DFT results

Within DFT (r2SCAN), KLaF₄ in P4/mmm is found to have a volume per atom of 17 Å³ per atom.
Within r2SCAN+rVV10, Ta₂Si in I4/mcm is found to have a volume per atom of 16 Å³ per atom.
NaHSeO₄ in P2₁/c was studied in DFT (r2SCAN), where its volume per atom equals 13 Å³ per atom. As measured, it has a volume of 13.01 Å³/atom (diffraction).
Within DFT (r2SCAN), Li₂Zn₂(CO₃)₃ in R32 is found to have a volume per atom of 9 Å³ per atom.
Within r2SCAN+rVV10, defect chalcopyrite CdGa₂Te₄ is found to have a volume per atom of 32 Å³ per atom. When it is measured, the volume is 31.32 Å³/atom (diffraction).
Na₈(O₂)(PO₄)₂ in C2 was studied in DFT (PBEsol), where its volume per atom equals 14 Å³ per atom.
Within DFT (r2SCAN), UFe2Ge2 in I4/mmm is found to have a volume per atom of 17 Å³ per atom.
2H-WS₂ in P6₃/mmc was studied in r2SCAN+D4, where its volume per atom equals 18 Å³ per atom. In the lab, it shows a volume of 17.68 Å³/atom (diffraction).
ThUGa₃Al₃ in P6̄m2 was studied in DFT (r2SCAN), where its volume per atom equals 20 Å³ per atom.
Within r2SCAN+rVV10, 1T-VCl₂ is found to have a volume per atom of 21 Å³ per atom.
MgAl2O4 spinel in Fd-3m was studied in r2SCAN+rVV10, where its volume per atom equals 9 Å³ per atom. In the lab, MgAl2O4 (Fd-3m) shows a volume of 9.42 Å³/atom (diffraction).
Within DFT (PBE), AcIr₃Cu₂ in P6/mmm is found to have a volume per atom of 17 Å³ per atom.
ThCuZnGe₂ in I4̄m2 was studied in DFT (r2SCAN), where its volume per atom equals 18 Å³ per atom.
Within DFT (PBE), NaCl-type PaC is found to have a volume per atom of 16 Å³ per atom.
Within DFT (r2SCAN), CaNi in Pm3̄m is found to have a volume per atom of 20 Å³ per atom.
Within r2SCAN+D4, zavaritskite (BiOF) in P4/nmm is found to have a volume per atom of 14 Å³ per atom. When it is measured, the volume is 14.57 Å³/atom (diffraction).
B₂SeS in P3m1 was studied in optB88-vdW, where its volume per atom equals 15 Å³ per atom.
LaIrGa in Pnma was studied in DFT (r2SCAN), where its volume per atom equals 21 Å³ per atom.
HfBH in Cmcm was studied in DFT (r2SCAN), where its volume per atom equals 9 Å³ per atom.
Within r2SCAN+rVV10, BaBeS₂ in C2/c is found to have a volume per atom of 22 Å³ per atom.
Li2MgPb in F-43m was studied in DFT (r2SCAN), where its volume per atom equals 20 Å³ per atom. As measured, Li2MgPb (Fm-3m) has a volume of 19.49 Å³/atom (diffraction).
Be2Al3As3I4 in C2221 was studied in r2SCAN+rVV10, where its volume per atom equals 27 Å³ per atom.
Within DFT (r2SCAN), Sr₂PdAg in Amm2 is found to have a volume per atom of 29 Å³ per atom.
Within DFT (r2SCAN), Ca3In2O6 in C2/m is found to have a volume per atom of 14 Å³ per atom.